Formula, Space group, Case, measured, Theory, Remark, Volume [Å³ per atom]
Al2Hf2O7, "C2/m, No. 12", -, -, r2SCAN+D3(BJ)-ATM, -, 12.2
Hg6MgSe5Te2, "R3m, No. 160", -1.6% biaxial strain in the (0001) plane, -, hybrid DFT (HSE06), -, 30.2
C5P4, "R3c, No. 161", -, -, rVV10, -, 21.1
Al3As3InSb, "P3m1, No. 156", -3% biaxial strain in the (10-10) plane, -, DFT-LDA, -, 24.0
La6S12Te, "R-3, No. 148", -, -, PET-OMat-S (machine-learned potential), -, 27.4
Al6ScTi, "Fm-3m, No. 225", -, -, DFT (r2SCAN), -, 16.2
BiSbSe6Sn3, "P312, No. 149", -, -, PET-OMAD-S (machine-learned potential), -, 28.1
Mg4SnTe5, "Immm, No. 71", -, -, Hartree-Fock, -, 29.9
Pd, Fm-3m, -0.8% biaxial strain in the (110) plane, unstrained Pd (Fm-3m): volume = 14.71 Å³/atom (diffraction), LAK, -, 16.3
Ga2SeS, R3m, -, -, PET-MAD-S 1.6+D3(BJ) (machine-learned potential), -, 22.8
N3Nb2Ta, "Cm, No. 8", -, -, DFT (r2SCAN), -, 10.8
Pd3Ge2, P-3m1, -, -, DFT (r2SCAN), -, 16.3
CdSnPAs, I212121, -, -, PET-OMAD-S (machine-learned potential), -, 26.4
Al2Se2S, Cm, -, -, HSE06+D3(BJ), -, 20.8
Se2TlY, "P63/mmc, No. 194", +1% biaxial strain in the (0001) plane, -, DFT (PBEsol), -, 28.1
CoCuIn3, "P3m1, No. 156", +1% biaxial strain in the (11-20) plane, -, SevenNet-0 (machine-learned potential), -, 18.8
GaB2N2P, I-4m2, +2.4% biaxial strain in the (001) plane, -, PET-OMat-S (machine-learned potential), -, 10.1
SbSc3Se2, "Immm, No. 71", at 0.5 GPa, -, MS0, -, 22.0
PbRuTeO6, P312, at 2.5 GPa, -, vdW-DF2, -, 15.0
NbPd8V3, "C2/m, No. 12", -, -, PET-MAD-S 1.6 (machine-learned potential), -, 14.5
BiGa5P4, "R3m, No. 160", -, -, MS0, -, 22.3
IrLi4O4, "C2/m, No. 12", -, -, DFT (r2SCAN), not the ground state, 12.1
CaMgSSe, "Amm2, No. 38", -1.2% uniaxial strain along [010], -, DFT (r2SCAN), -, 23.7
AuSr2, "Pnnm, No. 58", -, -, OFR2, -, 40.2